Compound & Symmetry & System & experiment & Theory & Remark & Volume per atom [Å³/atom] \\
\hline
ordered InP$_{0.2}$As$_{0.8}$ & I$\bar{4}$, tetragonal & - & - & PBE & - & 29.2 \\
rock-salt hafnium carbide & Fm$\bar{3}$m, cubic & - & - & PBE & - & 12.6 \\
Sb4Se3S3 & Pmn21 & -1.6% biaxial strain in the (010) plane & - & PBE+D3(BJ) & - & 24.7 \\
In$_{4}$P$_{3}$N & P$\bar{4}$3m, cubic & - & - & PBEsol & - & 22.6 \\
rock-salt strontium oxide & Fm$\bar{3}$m, cubic & at 5 GPa & SrO (Fm-3m) at ambient pressure: volume 17.18 Å³/atom (diffraction) & SevenNet-0+D3(BJ) (machine-learned potential) & - & 16.3 \\
ordered PdNiGe$_{0.75}$Si$_{1.25}$ & Pm, monoclinic & - & - & r²SCAN & - & 13.9 \\
cobalt nickel silicide (CoNi$_{3}$Si$_{8}$) & Cmmm, orthorhombic & -0.8% [010] uniaxial strain & - & GFN1-xTB (tight binding) & - & 14.5 \\
barium strontium titanium oxide (BaSr$_{2}$Ti$_{3}$O$_{9}$) & P4/mmm, tetragonal & - & - & rigid-ion Morse (force field) & - & 12.3 \\
beta-MgPd$_{3}$ & Pm$\bar{3}$m, cubic & - & - & PBE & - & 15.6 \\
thiospinel CoNi2S4 & Fd-3m & - & - & PET-MAD-S 1.6 (machine-learned potential) & - & 14.5 \\
calcium tantalum tin oxide (Ca$_{2}$TaSnO$_{6}$) & P4/mmm, tetragonal & - & - & r²SCAN & - & 13.0 \\
bismuth aluminum oxide (BiAlO$_{3}$) & R3m, rhombohedral & -1.2% (0001) biaxial strain & - & r²SCAN & - & 10.9 \\
magnesium antimonide (Mg$_{2}$Sb) & Fm$\bar{3}$m, cubic & - & - & LDA & - & 27.7 \\
TiPtSiGe & Pmn2$_{1}$, orthorhombic & - & - & PET-OMat-S (machine-learned potential) & - & 16.2 \\
cubic SrSnO3 & Pm-3m & at 4 GPa & SrSnO3 (Pnma) at ambient pressure: volume 13.13 Å³/atom (diffraction) & PET-OMat-S (machine-learned potential) & - & 13.5 \\
Nb$_{4}$CN$_{3}$ & P3m1, trigonal & - & - & PET-MAD-S 1.6 (machine-learned potential) & - & 11.1 \\
GeSi3O8 & P3 & -1.5% uniaxial strain along [1-100] & - & PBEsol & - & 16.1 \\
In8N5P3 & P3m1 & - & - & PET-OMat-S+D3(BJ) (machine-learned potential) & - & 19.0 \\
HfGe$_{2}$SiO$_{8}$ & Cmm2, orthorhombic & - & - & LDA & - & 9.5 \\
rutile SnO2 & P42/mnm & +2% biaxial strain in the (110) plane & unstrained SnO2 (P42/mnm): volume 11.91 Å³/atom (diffraction) & SevenNet-0 (machine-learned potential) & - & 13.0 \\
Sr$_{2}$CuO$_{2}$I$_{2}$ & I4/mmm, tetragonal & -0.8% [110] uniaxial strain & - & LDA & - & 21.5 \\
face-centered cubic platinum & - & - & volume 15.09 Å³/atom (diffraction) & PBE & - & 15.7 \\
ordered In$_{0.5}$Al$_{0.5}$N & P3m1, trigonal & -1.5% (0001) biaxial strain & - & SevenNet-0 (machine-learned potential) & - & 13.0 \\
potassium yttrium zirconium oxide (KYZr$_{2}$O$_{6}$) & P4/mmm, tetragonal & - & - & r²SCAN & - & 13.8 \\
ordered GaTe$_{0.25}$Se$_{0.5}$S$_{0.25}$ & P3m1, trigonal & P3m1 site ordering, fraction of unlike pairs = 0% & - & PBE+D3(BJ) & - & 25.2 \\
Zn$_{3}$In$_{2}$Si$_{3}$N$_{8}$ & Pm, monoclinic & -1% [100] uniaxial strain & - & PET-OMAD-S (machine-learned potential) & - & 11.5 \\
ordered Sn$_{0.25}$Ge$_{0.125}$Si$_{0.625}$ & P3m1, trigonal & - & - & PET-MAD-S 1.6 (machine-learned potential) & - & 23.6 \\
Sn$_{2}$SiC & P$\bar{6}$m2, hexagonal & - & - & LDA & doubtful: it relaxed to a cell whose proportions differ from the given one's by over 8% & 23.4 \\
ordered Ga$_{0.75}$Al$_{0.25}$As & Pmm2, orthorhombic & - & - & GFN1-xTB (tight binding) & - & 23.4 \\
PdFe intermetallic & Pm$\bar{3}$m, cubic & - & - & LDA & not the ground state & 13.0 \\
KBiHf2O6 & Amm2 & +1.5% biaxial strain in the (100) plane & - & PET-OMat-S (machine-learned potential) & - & 14.7 \\
gallium yttrium arsenide (GaY$_{2}$As$_{3}$) & Cmcm, orthorhombic & at 6 GPa & - & MACE-MPA-0 (machine-learned potential) & - & 25.4 \\